First-principles data

Cu<sub>2</sub>ZnSnSe<sub>3</sub>Te [Cm], (001) plane strained biaxially by -1.2%
functional: hybrid DFT (HSE06)
energy relative to the unstrained cell: 1.628 meV/atom
mean in-plane stress, positive in tension: -0.891 GPa

AgLiHgSiTe<sub>4</sub> [I-4]
functional: mBJ
electron effective mass: 0.17 electron masses

CsK<sub>2</sub>Cl<sub>3</sub> [P-3m1], same cell size and shape as CsK<sub>2</sub>Br<sub>3</sub>
functional: DFT-PBEsol
computed smallest direct gap: 4.592 eV

CuZnSb [Cmcm], same cell size and shape as CuZnBi
functional: HISS+SOC
density of states within about 0.2 eV of the Fermi level: 0.248 states/eV per atom

AlNbO<sub>4</sub> [Pnc2]
functional: DFT (r2SCAN)
volume: 10.1 Å³ per atom

GeSi3 [P-4m2]
functional: GFN1-xTB (tight binding)
volume: 22.6 Å³ per atom

InSiTe2S [C2]
functional: DFT (r2SCAN)
remark: doubtful: it includes the strain energy of another functional's geometry
energy of mixing from InSiTe3 and InSiS3 in the P-31m structure: 13.44 meV/atom

Li [Im-3m], ε_[001] = +2.4%, uniaxial
functional: HISS
density of states within about 0.2 eV of the Fermi level: 0.396 states/eV per atom
mean Fermi velocity: 10.34 10⁵ m/s
energy relative to the unstrained cell: -0.183 meV/atom
uniaxial stress, positive in tension: 0.055 GPa

PbSbO<sub>2</sub>F [P2<sub>1</sub>/m]
functional: MS-PBEl
remark: doubtful: it includes the strain energy of another functional's geometry
formation energy: -1.47 eV per atom

TaNO [I4<sub>1</sub>md], -4.5% biaxial strain in (001), no Poisson relaxation
functional: DFT (r2SCAN)
remark: without LO-TO splitting
highest zone-center phonon: 880 cm⁻¹
experiment: unstrained TaNO (P21/c): highest zone-centre phonon = 835 cm⁻¹ (powder, Raman at ambient conditions)

Na4OBrI [I4mm]
functional: DFT-PBEsol
computed smallest direct gap: 2.143 eV

stannite Cu<sub>2</sub>HgSnS<sub>4</sub>, (001) plane strained biaxially by -0.75%
functional: DFT (r2SCAN)
lattice constant a: 5.546 Å
lattice constant c: 11.04 Å
density: 5.620 g/cm³
mean distance to the nearest neighbour: 2.353 Å
shortest distance from S to its first shell of neighbours: 2.302 Å
longest distance from S to its first shell of neighbours: 2.564 Å
experiment: unstrained Cu2HgSnS4 (tetragonal, I-42m): density = 5.56 g/cm³; unstrained Cu2HgSnS4 (velikite, stannite type, I-42m): a = 5.554, c = 10.911 Å

HfSeTe [P3m1], pressurized to 1.5 GPa
functional: r2SCAN+rVV10
lattice constant a: 3.826 Å
lattice constant c: 6.336 Å
density: 7.959 g/cm³
mean distance to the nearest neighbour: 2.728 Å
shortest distance from Hf to its first shell of neighbours: 2.657 Å
longest distance from Hf to its first shell of neighbours: 2.870 Å

Cs2ZrCl6 [P-3m1], +1.5% uniaxial strain along [1-100]
functional: hybrid DFT (HSE06)
lowest optical phonon at the zone centre (negative if imaginary): 34.64 cm⁻¹

PbSnO<sub>3</sub> [R-3c]
functional: DSH
computed smallest direct gap: 4.732 eV
experiment: PbSnO3 (Fd-3m): band gap = 2.8 eV (powder, UV-vis diffuse reflectance)

Nb<sub>3</sub>W [Pm-3n]
functional: optB86b-vdW
density of states within about 0.2 eV of the Fermi level: 1.234 states/eV per atom